## ordered Co2Hf0.5Zr0.5Si2 [C2/m], -0.8% biaxial strain in the (001) plane
DFT-PBEsol results
lattice constant a: 10.19 Å
lattice constant b: 3.675 Å
lattice constant c: 7.443 Å
density: 7.883 g/cm³
mean distance to the nearest neighbour: 2.340 Å
shortest distance from Hf to its first shell of neighbours: 2.851 Å

## silicon carbide [P3m1], at 2 GPa
rev-vdW-DF2 results
lattice constant a: 2.783 Å
lattice constant c: 9.691 Å
density: 3.074 g/cm³
mean distance to the nearest neighbour: 1.788 Å
shortest distance from Si to its first shell of neighbours: 1.762 Å
longest distance from Si to its first shell of neighbours: 1.975 Å
experimental value: SiC (2H wurtzite, P63mc) at ambient pressure: density = 3.2 g/cm³ (single crystal, X-ray density, X-ray diffraction)

## CoPd [P-6m2]
DFT-PBE results
density of states within about 0.2 eV of the Fermi level: 1.072 states/eV per atom
mean Fermi velocity: 3.247 10⁵ m/s
spin polarisation near the Fermi level: -74.98 %
largest spin moment on one atom: 1.942 μB
Drude plasma energy (mean over directions): 6.130 eV
Drude plasma energy (in the basal plane): 6.258 eV
experimental value: Co0.5Pd0.5 (alloy, Fm-3m): ordered moment = 1.97 μB (for Co, magnetic diffuse neutron scattering)

## zinc metasilicate [R32]
DFT-PBEsol results
theoretical band gap: 3.0 eV